Within PET-OMat-S (machine-learned potential), Ta3Sn (space group Cmcm) (remark: without LO-TO splitting) is found to have a highest phonon wavenumber at q = 0 (without LO–TO splitting) of 196 cm^-1.

SnPb2O4 (space group P1) (+4.5% biaxial (001) strain at constant perpendicular cell length) was studied in r²SCAN+rVV10, where its strain energy equals 26.35 meV/atom and its average in-plane normal stress (+ tensile, − compressive) equals 4.933 GPa.

Ga2Al3As5 (space group Imm2) was studied in PET-OMAD-S (machine-learned potential), where its cell volume per atom equals 22.8 Å3/atom.

Within vdW-DF3-opt2, Nb2Mo (space group Cmcm) is found to have a theoretical band gap E_g of 0.00 eV.

NaAlSnTe3Se (space group P1) was studied in r2SCAN, where its D_calc equals 4.208 g/cm³, its nearest-neighbor distance averaged over all atoms equals 2.588 Å, its a-axis lattice constant equals 6.806 Å, its unit cell dimension b equals 7.042 Å, its lattice constant c equals 7.067 Å and its mean Se–neighbor distance (2 nearest neighbors) equals 2.480 Å.

Hf2IrNi3 (space group R-3m) was studied in PET-OMat-S (machine-learned potential), where its shear modulus (VRH average) equals 82.03 GPa, its Young's modulus (Voigt–Reuss–Hill average) equals 216.6 GPa, its elastic constant C11 equals 322.5 GPa, its elastic constant C12 equals 149.8 GPa, its elastic constant C13 equals 143.5 GPa and its elastic constant C33 equals 289.6 GPa.

Mg2Pd2Ga (space group Immm) was studied in HSE06, where its cell volume per atom equals 17.5 Å3/atom.

Ag3AuSe2 (space group R-3m) was studied in HSE06, where its cell volume per atom equals 30.1 Å3/atom. In experiments on Ag3AuSe2 (I4132), the volume is 20.52 Å³/atom (diffraction).

Within Stillinger-Weber (force field), Hg8S7Se (space group P3m1) (remark: without LO-TO splitting) is found to have a highest phonon wavenumber at q = 0 (without LO–TO splitting) of 347 cm^-1.

Within PBEsol, Mg6SSe2Te3 (space group Pm) is found to have a lowest zone-centre optic mode frequency (negative when imaginary) of 36.08 cm^-1, an average high-frequency dielectric constant of 5.232 and a long-wavelength refractive index n_∞ averaged over polarisation directions of 2.288.

Within HISS, ordered In0.5Al0.5P0.25As0.75 (space group R3m) is found to have a theoretical band gap E_g of 1.63 eV.

LuRu2Ga2B (space group P4/mmm) was studied in SevenNet-l3i5 (machine-learned potential), where its lowest zone-centre optic mode frequency (negative when imaginary) equals -43.76 cm^-1.